DFT results

According to DFT (r2SCAN), HfZr2TiN4 in Pmm2, #25 (-3% biaxial strain in the (001) plane) has a density of states within about 0.2 eV of the Fermi level of 0.343 states/eV per atom, an energy relative to the unstrained cell of 37.24 meV/atom and a mean in-plane stress, positive in tension of -17.98 GPa.
At the DFT-PBE level, tiemannite (mercuric selenide) (+4.5% biaxial strain in the (001) plane) shows a lowest optical phonon at the zone centre (negative if imaginary) of 100.9 cm⁻¹.
At the DFT-PBEsol level, SiGe in Cm, #8 shows a volume of 21.5 Å³/atom.
At the MACE-MPA-0 (machine-learned potential) level, defect chalcopyrite HgGa2S4 in I-4 (+0.5% biaxial strain in the (001) plane) shows a volume of 24.0 Å³/atom. In experiments on unstrained HgGa2S4 (I-4), the volume is 22.21 Å³/atom (diffraction).